Simulation summary

formula; space group; system; method; V/N [A^3/atom]; lab value
D022 niobium trialuminide; -; (110) plane strained biaxially by +2%; HISS; 16.2; -
Y5Sc3Sb8; #166; -; MACE-MPA-0 (machine-learned potential); 28.3; -
V5Ge3; P63/mcm; -2% uniaxial strain along [1-100]; DFT-PBEsol; 13.6; unstrained V5Ge3 (P63/mcm): volume 14.23 Å³/atom (diffraction)
ZnGa2AsPO7; R3; -; SevenNet-0+D3(BJ) (machine-learned potential); 13.5; -
Ba3SrIr2O9; #164; -; DFT-PBEsol; 15.5; -
YGaGe; #194; -; DFT-HSE06; 20.5; -
hcp copper; #194; -; DFT-HSE06; 12.0; Cu (Fm-3m): volume 11.81 Å³/atom (diffraction)
MgYCu2; P63/mmc; at 10 GPa; DFT-r2SCAN; 16.7; -